DFT results

Formula	Symmetry	System	Functional	Remark	Result	lab value
PbCrO4	P21/c	-	SCAN	-	theoretical VBM–CBM gap 2.09 eV	band gap = 2.3 eV
monoclinic YbKSiS$_4$	P2$_1$, #4	-	RPBE	-	a 6.602 Å; lattice parameter b 6.817 Å; c 8.915 Å; lattice parameter β 106.51 degrees	a = 6.316, b = 6.557, c = 8.571 Å (single crystal, 298 K, single-crystal X-ray diffraction, on the paper's own axes)
wolframite-type WMgO$_4$	-	-	DFT-LDA	-	C33 301 GPa; C44 81.4 GPa; C66 54.8 GPa	-
orthorhombic CsPbBr3	Pnma	on the r2SCAN+rVV10 structure	HISS	-	theoretical E$_g$ (direct) 2.85 eV	-
trigonal CaI$_2$	P$\bar{3}$m1, #164	-	BEEF-vdW, with its ensemble's spread	-	heat of formation -1.69 eV per atom	formation enthalpy = -535 kJ/mol (298 K)
monoclinic Hg$_3$Tl$_2$Te$_4$	C2/c, #15	-	PBE+D3	-	a 12.616 Å; lattice parameter b 7.493 Å; c 13.655 Å; lattice parameter β 117.83 degrees	-
B2 ScCu	Pm-3m	-	rev-vdW-DF2	-	a 3.233 Å	a = 3.257 Å (experimental lattice constant quoted from earlier work)
akimotoite (MgSiO$_3$)	R$\bar{3}$, #148	-	MS2	-	rigidity modulus μ of the isotropic aggregate 134 GPa; aggregate Young's modulus 331 GPa; Poisson's ratio of a randomly oriented polycrystal 0.238; C11 462 GPa; C12 149 GPa; C13 81.6 GPa	shear modulus = 132 GPa (ilmenite, 298 K, Voigt-Reuss-Hill average), Poisson's ratio = 0.24 (akimotoite), C11 = 472 GPa (ilmenite structure, 298 K), C12 = 168 GPa (ilmenite, single crystal), C13 = 70 GPa (ilmenite structure, 298 K); MgSiO3 (phase not stated): Young's modulus = 90 GPa (ceramic)
AlTi$_2$C MAX phase	-	-	OFR2	without LO-TO splitting	highest optical phonon frequency at Γ 650 cm⁻¹	-
cubic EuF$_2$	-	-	optB86b-vdW	-	average volume per atom 16.3 Å^3/atom	volume = 16.23 Å³/atom (diffraction)
hardystonite (ZnCa$_2$Si$_2$O$_7$)	-	-	DFT (r2SCAN)	-	average volume per atom 12.7 Å^3/atom	volume = 12.80 Å³/atom (diffraction)
C15 Co$_2$Hf	-	-	optB88-vdW	-	net magnetization 0.21 μB per atom	-
BSb	F-43m	-	revPBE	-	heat of formation 0.36 eV per atom	-
alpha-SnSe	-	-	r2SCANh	-	theoretical E$_g$ (direct) 1.80 eV	smallest direct gap = 1.07 eV (orthorhombic (GeS-type, Pnma), single crystal, 20 K, photoreflectance)
B1 CaSe	-	-	hybrid DFT (HSE06)	-	heat of formation -2.21 eV per atom	formation enthalpy = -368.2 kJ/mol (single crystal, 298 K)
pyrite-type PtSb2	Pa-3	on the r2SCAN structure	HISS	-	theoretical VBM–CBM gap 0.15 eV	band gap = 0.1 eV (pyrite, indirect, optical absorption)